Simulation summary

1. LiLa2NiO6 in R-3: r²SCAN enthalpy of formation -2.50 eV atom⁻¹
2. LaYN2 in R-3m: r²SCAN V/N 16.6 Å³/atom
3. ZrNF in R-3m: HSE06 theoretical bandgap 3.19 eV
4. rhombohedral MnNiS2 in #160: r²SCAN enthalpy of formation -0.72 eV atom⁻¹
5. monoclinic KRhP2O8 in #12: r²SCAN net magnetic moment μ 0.00 μB/atom
6. trigonal Al3WTa4B in #162: PBE V/N 15.5 Å³/atom
7. orthorhombic Mn4KAsTe3 in #63: r²SCAN+rVV10 ρ 4.85 g cm⁻³, cohesive energy (E_coh) 3.48 eV atom⁻¹
8. cubic CdMg3S4 in #215: r²SCAN+rVV10 enthalpy of formation -1.43 eV atom⁻¹
9. orthorhombic barium metatantalate in #74: PBE enthalpy of formation -2.91 eV atom⁻¹
10. half-Heusler CuMgSb: PBE V/N 20.4 Å³/atom [measured: volume 19.55 Å³/atom (diffraction)]
11. Na4PdPtO4 in Pmmm: r²SCAN ρ 5.63 g cm⁻³, formation energy with respect to competing phases 1 meV/atom, cohesive energy (E_coh) 3.79 eV atom⁻¹
12. B2 CoAl in Pm-3m: r²SCAN highest magnetic moment on any atom 0.52 Bohr magnetons, magnitude of the spin polarisation of the Fermi-level density of states 0.0 %